PtSSe [P3m1, no. 156], at 6 GPa / BEEF-vdW / N(E) within ~0.4 eV of EF 0.254 states/eV per atom
CdZrZn [P4/nmm, no. 129] / r2SCAN+SOC / N(E) within ~0.4 eV of EF 0.497 states/eV per atom
Mo3Co [Pm-3n, no. 223] / r2SCAN / N(E) within ~0.4 eV of EF 0.826 states/eV per atom / degree of spin polarisation around EF -19.64 % / max. atomic spin moment ms 1.690 μB
MnCoSi2 [P4/mmm, no. 123] / optPBE-vdW / N(E) within ~0.4 eV of EF 0.402 states/eV per atom
Co2Ir2Ni [Cm, no. 8] / HSE06 / N(E) within ~0.4 eV of EF 0.411 states/eV per atom / degree of spin polarisation around EF -11.04 % / max. atomic spin moment ms 2.317 μB / ΔE_mix vs. I4/m Ir4Ni and I4/m Co4Ni -54.71 meV per atom
NbNS [P21/c, no. 14] / PBEsol / N(E) within ~0.4 eV of EF 0.352 states/eV per atom
Pt5In [C2/m] / r2SCAN / N(E) within ~0.4 eV of EF 0.855 states/eV per atom
ZrAgZn [P-6m2, no. 187] / r2SCAN / N(E) within ~0.4 eV of EF 0.524 states/eV per atom
TiTaGe2As2 [P4mm, no. 99] / LDA / N(E) within ~0.4 eV of EF 0.281 states/eV per atom
Sn2MnTe4 [C2/m, no. 12] / PBEsol / N(E) within ~0.4 eV of EF 0.460 states/eV per atom / degree of spin polarisation around EF 14.05 % / Hill shear modulus 11.04 GPa / Hill-averaged Young's modulus 30.13 GPa / max. atomic spin moment ms 3.638 μB / polycrystalline Poisson's ratio ν (Hill average) 0.365
SrRu2GeAs [I4mm, no. 107] / r2SCAN+SOC / N(E) within ~0.4 eV of EF 0.464 states/eV per atom
GaB2 [P6/mmm] / HSE06 / N(E) within ~0.4 eV of EF 0.135 states/eV per atom / highest Gamma-point phonon wavenumber of the calculated cell 918.7 cm⁻¹
TaNb3Se2 [P4mm, no. 99] / r2SCAN+rVV10 / N(E) within ~0.4 eV of EF 0.535 states/eV per atom
La6As2Se3S [C2], on the lattice of La6P2Se3S / r2SCAN-L / N(E) within ~0.4 eV of EF 0.490 states/eV per atom
Y3NiAg2 [C2/m] / WC / N(E) within ~0.4 eV of EF 0.735 states/eV per atom
InGaSbAs [P4/nmm] / r2SCAN (remark: doubtful) / N(E) within ~0.4 eV of EF 0.349 states/eV per atom
rock-salt HfN [Fm-3m] / r2SCAN / N(E) within ~0.4 eV of EF 0.288 states/eV per atom / Hill shear modulus 171.6 GPa / Hill-averaged Young's modulus 430.5 GPa / stiffness matrix element C11 639.1 GPa / stiffness matrix element C12 119.0 GPa / stiffness matrix element C44 129.1 GPa [experiment: shear modulus = 174 GPa (rock salt), Young's modulus = 420 GPa (ceramic, 298 K, stoichiometric, porosity unknown), C11 = 679 GPa (295 K, neutron scattering), C12 = 119 GPa (rock salt), C44 = 150 GPa (295 K, neutron scattering)]
TbMn2Si2 [I4/mmm] / PBEsol+SOC (remark: not the ground state) / N(E) within ~0.4 eV of EF 1.577 states/eV per atom / max. atomic spin moment ms 5.735 μB / magnitude of the largest atomic orbital magnetic moment 1.592 μB [experiment: ordered moment = 8.9 μB (for Tb, at 4.2 K, by neutron diffraction, on a powder)]
HfTa3Si2 [Fmm2] / PBEsol / N(E) within ~0.4 eV of EF 0.559 states/eV per atom
Cu6Se3S [R3, no. 146] / r2SCAN / N(E) within ~0.4 eV of EF 0.674 states/eV per atom / highest Gamma-point phonon wavenumber of the calculated cell 265.5 cm⁻¹ / ΔE_mix vs. R32 Cu3S2 and R32 Cu3Se2 3.468 meV per atom
SrZnNiSi2N [F222, no. 22] / PBEsol / N(E) within ~0.4 eV of EF 0.330 states/eV per atom / highest Gamma-point phonon wavenumber of the calculated cell 968.9 cm⁻¹ / ΔE_mix vs. I4/mmm SrNi2Si2N and I4/mmm SrZn2Si2N 18 meV per atom
Ga3N2As [P3m1, no. 156], +2% biaxial strain in the (10-10) plane, other dimensions held / r2SCAN / N(E) within ~0.4 eV of EF 0.087 states/eV per atom / strain energy 10.58 meV per atom / mean in-plane stress σ∥ (positive = tensile) 5.450 GPa
Ti3InN2 [P63/mmc, no. 194] / TM / N(E) within ~0.4 eV of EF 0.520 states/eV per atom
Mg3Y6Al2In [Immm, no. 71], +1.5% shear strain between [010] and [001] / WC / N(E) within ~0.4 eV of EF 0.649 states/eV per atom
Ti4MoWAl6 [C2/m, no. 12] / PBEsol / N(E) within ~0.4 eV of EF 0.608 states/eV per atom / Hill shear modulus 71.71 GPa / Hill-averaged Young's modulus 184.1 GPa / polycrystalline Poisson's ratio ν (Hill average) 0.283 / polycrystalline longitudinal sound velocity 6.452 km s⁻¹ / shear sound speed (polycrystalline) 3.547 km s⁻¹
zirconium dialuminide [P6/mmm, no. 191] / TM / N(E) within ~0.4 eV of EF 0.449 states/eV per atom
titanium sesquisulfide [Immm, no. 71] / LDA / N(E) within ~0.4 eV of EF 0.542 states/eV per atom
Ti3Ta3C2N4 [P3m1, no. 156] / r2SCAN / N(E) within ~0.4 eV of EF 0.356 states/eV per atom
VCu3Zn2 [P4/mmm, no. 123] / HISS / N(E) within ~0.4 eV of EF 0.355 states/eV per atom
TaPtAl2 [Cmmm, no. 65] / PBEsol / N(E) within ~0.4 eV of EF 0.440 states/eV per atom / highest Gamma-point phonon wavenumber of the calculated cell 343.6 cm⁻¹
AuNiO2 [R-3m, no. 166] / HSE06 / N(E) within ~0.4 eV of EF 0.222 states/eV per atom / degree of spin polarisation around EF 65.91 % / max. atomic spin moment ms 1.225 μB
Cd3In2GaBi3S3 [Cm, no. 8], on the lattice of Cd3In2GaSb3S3 / HSE06 / N(E) within ~0.4 eV of EF 0.044 states/eV per atom